| Formula | Space group | Method | Volume [Å³ per atom] | lab value |
|---|---|---|---|---|
| CsSnCl3 | P63mc | PBE | 40.6 | CsSnCl3 (Pm-3m): volume 33.35 Å³/atom (diffraction) |
| CrMoF6 | No. 148 | r2SCAN+U | 12.9 | - |